First-principles data

We ran rVV10 on C8H7SbSe2 [P21, monoclinic] and found that its volume is 14 Å³/atom.

We ran DFT-PBEsol on Bi2MgO6 [P42/mnm, tetragonal] (-1.5% uniaxial deformation along [110]) and found that its volume is 13 Å³/atom.

When InTlS [C2/m, monoclinic] is calculated with DFT-r2SCAN, the volume is 28 Å³/atom.

We ran DFT-PBEsol on δ′-Ti2N (+2.4% uniaxial deformation along [001]) and found that its volume is 13 Å³/atom. Measurements on unstrained Ti2N (I41/amd) find a volume of 12.58 Å³/atom (diffraction).

We ran DFT (LDA) on PtPdGe [P63mc, hexagonal] ((0001) plane strained biaxially by +2.4%) and found that its volume is 15 Å³/atom.

When BiBa3As4 [Immm, orthorhombic] (+1.5% uniaxial deformation along [001]) is calculated with DFT-r2SCAN, the volume is 34 Å³/atom.

When Ru4Pd4Ni [I4/mmm] (+2% uniaxial strain along [001]) is calculated with DFT-PBEsol, the volume is 14 Å³/atom.

When Ni2Pt2GeSi [P4mm, tetragonal] is calculated with DFT-HSE06, the volume is 13 Å³/atom.

We ran rVV10 on C8H6O4S2W [P-1] (at 1 GPa) and found that its volume is 12 Å³/atom. In the lab, C8H6O4S2W (P-1) at ambient pressure shows a volume of 13.60 Å³/atom (100 K, diffraction).

We ran MS-PBEl on AlB4N5 [I-4, tetragonal] and found that its volume is 7 Å³/atom.

When ω-WB2 is calculated with DFT-HSE06, the volume is 9 Å³/atom. In the lab, WB2 (P63/mmc) shows a volume of 8.91 Å³/atom (diffraction).

We ran DFT-PBEsol on Co3N [P6322, hexagonal] ((10-10) plane strained biaxially by +1.6%) and found that its volume is 9 Å³/atom.

When SnPt4Sc5 [P4/mmm, tetragonal] (+2.4% uniaxial deformation along [100]) is calculated with MACE-MPA-0 (machine-learned potential), the volume is 19 Å³/atom.

When beta-GeTe is calculated with SCAN, the volume is 26 Å³/atom. Experiment gives it a volume of 27.27 Å³/atom (diffraction).

When InAg2Ca3 [P4/mmm, tetragonal] is calculated with rMS-RPBEl, the volume is 27 Å³/atom.

When GeSe2 [Pbcn, orthorhombic] is calculated with PET-OMat-S (machine-learned potential), the volume is 25 Å³/atom.

When CO2 [Pbcn, orthorhombic] (6 GPa) is calculated with r2SCAN+D3(BJ)-ATM, the volume is 11 Å³/atom. Experiment gives CO2 (Pa-3) at ambient pressure a volume of 14.82 Å³/atom (150 K, diffraction).

When C6H6O7 [P212121, orthorhombic] (1.5 GPa) is calculated with r2SCAN+D3(BJ), the volume is 9 Å³/atom. When C6H6O7 (P212121) at ambient pressure is measured, the volume is 9.64 Å³/atom (292 K, diffraction).

When RuAg3Co2 [P3m1] is calculated with DFT-r2SCAN, the volume is 15 Å³/atom.

When C5H4N2O3S2 [P-1, triclinic] (1 GPa) is calculated with rVV10, the volume is 10 Å³/atom. As measured, C5H4N2O3S2 (P-1) at ambient pressure has a volume of 11.38 Å³/atom (293 K, diffraction).

We ran SevenNet-l3i5 (machine-learned potential) on La2MgSiSe6 [R-3, rhombohedral] and found that its volume is 26 Å³/atom.

When CH4As2Te [P21/c, monoclinic] is calculated with HSE06+D3(BJ), the volume is 18 Å³/atom.

When SrSiVSbO8 [P3, trigonal] is calculated with LDA+U, the volume is 12 Å³/atom.

We ran DFT-r2SCAN on Rb2Sn2SbBi [P3m1, trigonal] and found that its volume is 40 Å³/atom.

We ran rev-vdW-DF2 on Be2Pb3S5 [R3m, rhombohedral] and found that its volume is 22 Å³/atom.

When Sn2Cd2S3Se [Pmm2] is calculated with DFT-HSE06, the volume is 31 Å³/atom.

When Ca4SnTe5 [I4/mmm] (at 6 GPa) is calculated with PET-MAD-S 1.6 (machine-learned potential), the volume is 29 Å³/atom.

We ran DFT-r2SCAN on Cu6Ba3SiGe2 [C2/m, monoclinic] ((001) plane strained biaxially by +0.75%) and found that its volume is 22 Å³/atom.

We ran DFT-r2SCAN on Li2CdSnS4 [I-42m] and found that its volume is 23 Å³/atom. Measurements on Li2CdSnS4 (Pmn21) find a volume of 22.48 Å³/atom (296 K, diffraction).

We ran DFT-PBEsol on Ni2Co2RuSi10 [R3m, rhombohedral] and found that its volume is 13 Å³/atom.

We ran HSE06+D3(BJ) on C18H14N2S4 [P21/c] and found that its volume is 11 Å³/atom. Experimentally, it has a volume of 11.28 Å³/atom (295 K, diffraction).

When Ni9Co2As [P4/mmm, tetragonal] is calculated with CHGNet 0.3.0 (machine-learned potential), the volume is 11 Å³/atom.